With DFT-HSE06, we obtain for Mg3ZnO4 [P3m1] a calculated energy gap of 3.7 eV. Calculations on Cu₄AgCl₅ [Immm, no. 71] with DFT-PBE yield a calculated energy gap of 0.0 eV. When unstrained SiC (15R, R3m) is measured, the band gap is 3.0 eV (indirect). Calculations on 15R-SiC (shear strain of +1.5% between the [0001] and [11-20] directions) with DFT-PBEsol yield a calculated energy gap of 1.8 eV. Calculations on Zr₃SiO₈ [P-43m, no. 215] with DFT-PBE yield a calculated energy gap of 3.9 eV. With RPBE, we obtain for Zr₂Ti₂Pt₃Si₅ [C2, no. 5] (at the lattice parameters of Zr₂Ti₂Ge₃Si₅) a calculated energy gap of 0.0 eV. Experiment gives unstrained Cr2S3 (R-3) a band gap of 0.98 eV (powder, UV-Vis absorption). Calculations on Cr₂S₃ [R-3, no. 148] (at the lattice parameters of Cr₂Se₃) with DFT-r2SCAN yield a calculated energy gap of 0.6 eV. With DFT (LDA), we obtain for ScGaZnO₄ [R3m, no. 160] a calculated energy gap of 2.6 eV. Calculations on Mn7Co [Im-3m] with DFT (LDA) yield a calculated energy gap of 0.0 eV. With DFT (LDA), we obtain for Sc₂InN₃ [Immm, no. 71] (biaxially strained by +1.2% in the (001) plane) a calculated energy gap of 1.1 eV. Calculations on NaLaSn₂O₆ [I-42m, no. 121] with HSE06@PBE yield a calculated energy gap of 3.7 eV. Experimentally, SnS1.25Se0.75 (alloy, P-3m1) has an optical gap of 1.71 eV (300 K, piezoreflectance). With HSE06@PBE, we obtain for Sn4S5Se3 [Cm] (Cm order with 46% unlike pairs) a calculated energy gap of 1.3 eV. Calculations on Ba₂SnTiO₆ [Fm-3m, no. 225] with DFT (LDA) yield a calculated energy gap of 2.5 eV. Calculations on ordered Ge₀.₅Si₀.₅O₂ [I-4, no. 82] (ε = +2% along [001], all other strain components zero) with HSE06@PBE yield a calculated energy gap of 6.6 eV. With r2SCAN+D3(BJ), we obtain for Ta₃Hf₄TiSi₈ [Pmm2, no. 25] a calculated energy gap of 0.0 eV. With DFT-PBE, we obtain for AlNbO₄ [P-4m2, no. 115] a calculated energy gap of 2.3 eV. Calculations on brownmillerite Sr₂In₂O₅ [Ima2, no. 46] (uniaxial strain ∥ [100]: +0.8%) with HSE06@PBE yield a calculated energy gap of 2.3 eV. With DFT-PBE, we obtain for Ta₃W₂Al₅ [P4/mmm, no. 123] (at the lattice parameters of Ta₃W₂Ru₅) a calculated energy gap of 0.0 eV. Calculations on Ta₂Nb₂CN₃ [P4/mmm, no. 123] (external pressure of 4 GPa) with DFT-r2SCAN yield a calculated energy gap of 0.0 eV. Calculations on CaCd₂ [P6/mmm, no. 191] with rev-vdW-DF2 yield a calculated energy gap of 0.0 eV. As measured, In0.5Ga0.5N (alloy, wurtzite, P63mc) has a band gap of 1.75 eV (film, 295 K, optical absorption). With GW (G0W0 from PBE), we obtain for InGaN2 [P3m1] (at 6 GPa) a calculated energy gap of 1.0 eV. Calculations on Pb₂BiTaO₆ [Amm2, no. 38] (under biaxial strain of +2.4% in the (001) plane, other dimensions fixed) with DFT-PBE yield a calculated energy gap of 2.1 eV. Calculations on Fe2SSe [C222] with DFT-PBEsol yield a calculated energy gap of 0.0 eV. Calculations on InGaSSe [P-6m2, no. 187] with r2SCAN0 yield a calculated energy gap of 2.4 eV. With vdW-DF-cx, we obtain for Ge₂InTaO₆ [P4/mmm, no. 123] a calculated energy gap of 0.7 eV.